DFT results

Compound & Symmetry & System & Functional & Remark & Result & observed \\
\hline
monoclinic CdZn2Te3 & Cc, monoclinic & (001)-plane biaxial strain: +1.5% & HSE & - & calculated min. direct gap 1.767 eV & - \\
tetragonal AgInBr4 & I-4, tetragonal & pressurized to 3 GPa & PBEsol+D3(BJ) & doubtful: it relaxed to a cell whose proportions differ from the given one's by over 8% & calculated min. direct gap 1.471 eV & - \\
rock salt CaSe & Fm-3m, cubic & - & HSE & - & calculated min. direct gap 4.065 eV & smallest direct gap = 4.9 eV (NaCl type, single crystal, 2 K, direct gap at X point) \\
triclinic Cs2Bi2O5 & P1, triclinic & - & HSE & - & calculated min. direct gap 2.600 eV & - \\
InPSSe3 & P1 & - & HSE & - & calculated min. direct gap 2.946 eV & - \\
trigonal HfMo2O8 & P-3m1, trigonal & (0001)-plane biaxial strain: -2.4% & r2SCAN+D3(BJ) & - & calculated min. direct gap 3.812 eV & - \\
orthorhombic BFCl2 & Cmcm, orthorhombic & pressurized to 6 GPa & RS-DDH & - & calculated min. direct gap 8.162 eV & - \\
GaAlN2 & R-3m & +1.5% uniaxial strain along [0001] & r²SCAN & - & calculated min. direct gap 3.035 eV & - \\
monoclinic Ga2AlAsS3 & Cm, monoclinic & - & r2SCAN+rVV10 & - & calculated min. direct gap 1.322 eV & - \\
rhombohedral Ga2O3 & R3m, rhombohedral & under biaxial strain of -1.5% in the (0001) plane, other dimensions fixed & GGA-PBEsol & - & calculated min. direct gap 2.292 eV & unstrained Ga2O3 (β, C2/m): smallest direct gap = 4.9 eV (ARPES) \\
tetragonal CO2 & P42/mnm, tetragonal & pressurized to 4 GPa & TPSS & - & calculated min. direct gap 7.746 eV & - \\
Cu5InF8 & I-4 & - & HISS & doubtful & calculated min. direct gap 2.847 eV & - \\
tetragonal Ti4Pt4In2BiSb & I-4, tetragonal & uniaxial strain ε = +3% along [110] & HSE & - & calculated min. direct gap 1.103 eV & - \\
ZrSn2Se6 & C2/m & - & HSE06+D3(BJ) & - & calculated min. direct gap 1.033 eV & - \\
monoclinic Na2HfCl2Br4 & C2/m, monoclinic & - & DD-r2SCANH & - & calculated min. direct gap 6.155 eV & - \\
rhombohedral BaSrTe2O8 & R-3, rhombohedral & - & HSE & - & calculated min. direct gap 4.553 eV; Voigt–Reuss–Hill shear modulus 11.59 GPa; isotropic Young's modulus in the Voigt–Reuss–Hill (VRH) scheme 31.37 GPa; c11 56.53 GPa; c12 37.36 GPa; c13 28.50 GPa & - \\
monoclinic C2Br4S2 & P21/c, monoclinic & - & DFT-LDA & - & calculated min. direct gap 2.087 eV & - \\
rhombohedral PdZnF6 & R-3, rhombohedral & - & mBJ & - & calculated min. direct gap 3.168 eV & - \\
ZrSe2I2 & C2/m & +2% biaxial strain in the (001) plane & rVV10 & - & calculated min. direct gap 1.041 eV & - \\
cubic BaPdF6 & Fm-3m, cubic & - & HSE12s & - & calculated min. direct gap 5.319 eV; directionally averaged hole effective mass (harmonic mean) 7.992 mₑ; Voigt–Reuss–Hill shear modulus 15.17 GPa; isotropic Young's modulus in the Voigt–Reuss–Hill (VRH) scheme 40.87 GPa; c11 111.0 GPa; c12 11.24 GPa & - \\
trigonal CdBr2 & P3m1, trigonal & - & HSE & - & calculated min. direct gap 3.837 eV & CdBr2 (R-3m): band gap = 4.47 eV \\
orthorhombic Au2POF5 & Imm2, orthorhombic & in the Ag2POF5 lattice & PBEsol+U & doubtful: it relaxed to a cell whose proportions differ from the given one's by over 8% & calculated min. direct gap 0.822 eV & - \\
CaZn2P2 & P-3m1 & +1.5% uniaxial strain along [11-20] & WC & - & calculated min. direct gap 0.831 eV & - \\
orthorhombic tridymite (SiO2) & C2221 & +1% biaxial strain in the (001) plane & DD-RSH-CAM & - & calculated min. direct gap 11.00 eV & unstrained SiO2 (P42/mnm): optical gap = 8.75 eV (single crystal, 290 K, optical absorption threshold) \\